Computed values

compound & symmetry & system & functional & cell volume per atom [A^3/atom] & lab value \\
\hline
ZnHg3S3Se & R3m & - & GAM & 27.3 & - \\
YBiOS2 & Ima2 & - & r2SCAN meta-GGA & 20.7 & - \\
Mg$_{5}$Si & No. 189 & - & HSE06 hybrid DFT & 20.9 & - \\
Cd$_{2}$Hg$_{3}$Zn$_{3}$Se$_{8}$ & No. 156 & - & Stillinger-Weber (force field) & 25.8 & - \\
ordered GaAs$_{0.4}$Sb$_{0.6}$ & No. 119 & - & DFT (PBEsol) & 26.1 & - \\
ScNbCo$_{4}$ & No. 216 & - & optPBE-vdW & 13.0 & - \\
lead diselenide & No. 140 & - & rMS-RPBEl & 27.7 & - \\
CsTl$_{2}$InBr$_{4}$ & No. 10 & - & r2SCAN meta-GGA & 39.9 & - \\
lithium fluoride & No. 194 & - & HSEsol+SOC & 9.2 & LiF (Fm-3m): volume = 8.17 Å³/atom (diffraction) \\
ZrOTe & No. 129 & - & DFT-LDA & 18.7 & - \\
Ag$_{2}$CuAl & No. 99 & - & TM & 14.8 & - \\
behierite (BTaO$_{4}$) & - & - & PET-OMAD-S (machine-learned potential) & 8.8 & volume = 8.82 Å³/atom (diffraction) \\
MgSnS$_{2}$ & No. 186 & - & rVV10 & 25.7 & - \\
LaAg$_{2}$Al$_{2}$ & No. 139 & - & HSE06 hybrid DFT & 21.6 & - \\
WC-type hafnium monosulfide & - & - & PET-OMat-S (machine-learned potential) & 17.1 & - \\
Hf$_{3}$Zr$_{2}$S$_{6}$Se$_{4}$ & No. 156 & - & HSE06+D3(BJ) & 22.3 & - \\
HfSc$_{3}$Ir$_{2}$ & No. 42 & - & SevenNet-0 (machine-learned potential) & 20.1 & - \\
LaFe$_{2}$Ge$_{2}$ & No. 139 & - & r2SCAN meta-GGA & 17.2 & - \\
RbGeSbBr$_{6}$ & No. 149 & +2% uniaxial strain along [0001] & DFT (PBEsol) & 37.9 & - \\
Rb$_{2}$ZnO$_{2}$ & No. 72 & - & HSE06 hybrid DFT & 19.1 & Rb2ZnO2 (P21/c): volume = 21.15 Å³/atom (diffraction) \\
Mo$_{6}$RhAl & No. 200 & - & HSE12s & 14.8 & - \\
Ta$_{3}$C$_{2}$S & No. 194 & - & DFT-LDA & 12.1 & - \\
H$_{4}$GeNCl$_{3}$ & No. 146 & at 1 GPa & r2SCAN+D3(BJ) & 16.7 & - \\
zinc-blende SiGe & F-43m & at 4.5 GPa & PET-OMAD-S (machine-learned potential) & 20.1 & - \\